DFT results

RbTcN₂ in Cmce by r²SCAN → volume 19.4 Å³ per atom
Be2Al2O5 in Pna21 by r²SCAN → volume 9.5 Å³ per atom
In₃GaTeSe₃ in R3m by r²SCAN → volume 31.1 Å³ per atom
Li₃Zn₂Sn₄ in P6₃/mmc by r²SCAN → volume 22.7 Å³ per atom [observed: volume 21.82 Å³/atom (293 K, diffraction)]
MgAl₂HfN₄ in Pc by r²SCAN → volume 12.0 Å³ per atom
tiemannite (HgSe) by r²SCAN+rVV10 → volume 29.0 Å³ per atom [observed: volume 28.15 Å³/atom (diffraction)]
CaRuAl₄As₂ in R3̄m by r²SCAN → volume 19.8 Å³ per atom
Pt₂Au₄Ga in Cmmm by r²SCAN → volume 16.5 Å³ per atom
Rb2W3Mo3Te3Se3 in P-6 by r²SCAN+rVV10 → volume 26.0 Å³ per atom
Li₂Nb₄O₁₁ in R3c by HSE → volume 12.0 Å³ per atom
beta-cristobalite SiO2 in I-42d by r²SCAN → volume 15.0 Å³ per atom [observed: SiO2 (P3221): volume 12.58 Å³/atom (298 K, diffraction)]
Sr(NO₃)₂ in Pa3̄ by HSE → volume 13.4 Å³ per atom [observed: volume 13.23 Å³/atom (diffraction)]
PbRe₂O₈ in P3̄ by r²SCAN → volume 17.9 Å³ per atom [observed: PbRe2O8 (P31m): volume 15.33 Å³/atom (diffraction)]
Ti4WO11 in C2 by HSE → volume 12.6 Å³ per atom
Li₁₆Cu₅Al₁₁ in F4̄3m by r²SCAN → volume 14.6 Å³ per atom
Zn₂Te₃O₈ in C2/c by r²SCAN → volume 14.8 Å³ per atom [observed: volume 14.82 Å³/atom (diffraction)]
Fe₃CoSi₄ in P2₁ by r²SCAN → volume 10.7 Å³ per atom
YCuO₂ in P2/c by r²SCAN → volume 14.4 Å³ per atom
Ca₂MgN₂ in P2₁/c by r²SCAN → volume 15.7 Å³ per atom
GaGe₃Si₄ in Pmm2 by r²SCAN → volume 21.4 Å³ per atom
W₃Re₂C₂N in P6̄m2 by GGA-PBEsol → volume 11.3 Å³ per atom
Ga₅Al₅Sb₈As₂ in P2 by r²SCANh → volume 27.6 Å³ per atom
MgCo₂ in P6₃/mmc by r²SCAN → volume 13.2 Å³ per atom
Pd₄Au₃Pb in P4/mmm by r²SCAN → volume 16.9 Å³ per atom